First-principles data

[GGA-PBEsol] Sr2MnWO6 in I4/m (remark: not the ground state): volume = 12.3 A^3/atom; vs lab value: Sr2MnWO6 (P21/c): volume = 12.92 Å³/atom (diffraction)
[HSE] PbZn4SSe4 in R3m: volume = 25.0 A^3/atom
[SevenNet-0+D3(BJ) (machine-learned potential)] WSSe in R3m, +1% biaxial strain in the (0001) plane: volume = 18.7 A^3/atom
[rVV10] VSeBr in P21/m, at 2 GPa (remark: doubtful: it relaxed to a cell whose proportions differ from the given one's by over 8%): volume = 20.9 A^3/atom
[GGA-PBEsol] Ti2TaGe2Si4 in C222: volume = 14.5 A^3/atom
[GGA-PBEsol] 2H-InAs: volume = 28.2 A^3/atom; vs lab value: InAs (F-43m): volume = 27.79 Å³/atom (diffraction)
[r2SCAN50] Zn4TaNbN6 in Cm: volume = 12.4 A^3/atom
[MS1] Mg3ZnO4 in Cmmm, +2.4% biaxial strain in the (001) plane: volume = 9.8 A^3/atom
[r²SCAN] La2Ga2TeSe3 in Pm: volume = 26.1 A^3/atom
[PBEsol+D3] Rb2CaZnF6 in Fm-3m: volume = 15.4 A^3/atom
[r2SCAN+rVV10] MgZn4Se3Te2 in R3m, -2% biaxial strain in the (0001) plane: volume = 24.8 A^3/atom
[r²SCAN] Rb2AuCl in Cmcm: volume = 36.6 A^3/atom
[r2SCAN+D3(BJ)] TaNbAs2O10 in Amm2: volume = 14.6 A^3/atom
[HSE] TlInZnSiTe4 in I222, +0.5% uniaxial strain along [100]: volume = 31.0 A^3/atom
[r2SCAN+D3(BJ)] NaLiMgCl4 in P2/m: volume = 21.0 A^3/atom
[GGA-PBEsol] Sr2Pd2Ag in C2/m: volume = 23.6 A^3/atom